Simulation summary

1. KO3Sn (space group P4mm), lead incorporated on the tin sublattice (Pb(Sn)), 25% Pb: PBE (remark: doubtful) mean density of states in a window of roughly ±0.4 eV centred on EF 0.760 states/eV per atom
2. gold, (111) slab, 11.8 Å film: revPBE+D3(BJ) calculated bandgap 0.0 eV; vs lab value: bulk Au (Fm-3m): band gap = 0 eV (a metal, no gap)
3. HfZrS4 (space group P21/m), (010) surface, 3.8 Å film: GLLB-SC calculated smallest valence-to-conduction band gap at the same k-point 3.492 eV
4. alpha-cristobalite silicon dioxide (space group P4_12_12), (001) slab, 7.0 Å film: rev-vdW-DF2 E_vac − E_CBM 4.3 eV; vs lab value: SiO2 (amorphous): electron affinity = 0.9 eV (300 K, approximate)
5. zincblende SiSn, (110) slab, 12.7 Å film, hydrogen-capped: PBEsol E_vac − E_CBM 3.6 eV
6. IrSi2Ti (space group Pmc2_1): LDA+SOC (remark: doubtful: it includes the strain energy of another functional's geometry) formation energy from the elements -0.6 eV per atom
7. cadmium(II) oxide (space group F-43m), (110) slab, 5.5 Å film: optB88-vdW calculated smallest valence-to-conduction band gap at the same k-point 0.773 eV; vs lab value: bulk CdO (rocksalt, Fm-3m): smallest direct gap = 2.3 eV (optical band gap)
8. As2Ga3Sb (space group Imm2): r2SCAN calculated bandgap 0.5 eV
9. B2CoNi3 (space group Fmm2), (110) slab, 7.3 Å film: MACE-MPA-0 (machine-learned potential) surface energy γ 2.8 J/m²
10. TaW, thin (100)-oriented layer, about 11 Å thick, with Ru for the outermost W: PBE mean density of states in a window of roughly ±0.2 eV centred on EF 0.856 states/eV per atom
11. germanium, (001) slab, 4.3 Å film, hydrogen-capped: PBE E_vac − E_CBM 3.4 eV
12. NbSSe3Te4W3 (space group Pm): PBE+D3(BJ) (remark: doubtful) mean density of states in a window of roughly ±0.4 eV centred on EF 0.309 states/eV per atom
13. BaCl4F4Sr3 (space group I4mm): PBE+D3(BJ) (remark: doubtful: it includes the strain energy of another functional's geometry) formation energy from the elements -3.4 eV per atom
14. aluminium oxide (space group R3m), neutral oxygen vacancy (V(O)) (site 2 of 3), 35-atom cell, Al-rich: AM05 (remark: doubtful: it includes the strain energy of another functional's geometry) energy of formation 1.8 eV
15. As2BeSn (space group R3m), (11-20) slab, 5.9 Å film: LDA (remark: doubtful) mean density of states in a window of roughly ±0.2 eV centred on EF 0.248 states/eV per atom
16. Fe2PdPt5 (space group Fmmm): PBE total magnetic moment per atom 1.0 μB per atom
17. FeCoNi (space group I4mm): MEAM (force field) elastic tensor component C44 84.81 GPa
18. C15 Mo2Zr, nickel incorporated on the molybdenum sublattice (Ni(Mo)), 1 in 16: r2SCAN mean density of states in a window of roughly ±0.4 eV centred on EF 0.705 states/eV per atom
19. CoNi3Si2 (space group P21/m), (010) surface, 7.3 Å film: PBEsol surface energy γ 2.5 J/m²
20. GeO8Si3 (space group Immm): r2SCAN (remark: doubtful: it includes the strain energy of another functional's geometry) formation energy from the elements -2.6 eV per atom
21. Ba2CsI2P (space group P-6m2), tellurium incorporated on the iodine sublattice (Te(I)), 1 in 8: LDA total spin moment ms of the cell 1 μ_B, max. atomic spin moment ms 0.131 μ_B
22. B2 AlIr (space group Pm-3m), neutral aluminum-on-iridium antisite (Al(Ir)), 64-atom cell, Al-rich: PBEsol energy of formation 0.2 eV
23. orthorhombic platinum silicide, (100) slab, 11.2 Å film: LDA mean density of states in a window of roughly ±0.2 eV centred on EF 0.284 states/eV per atom
24. ReSTe (space group I-4m2), neutral tellurium vacancy (V(Te)), 24-atom cell, from the pure elements: PBE energy of formation 2.2 eV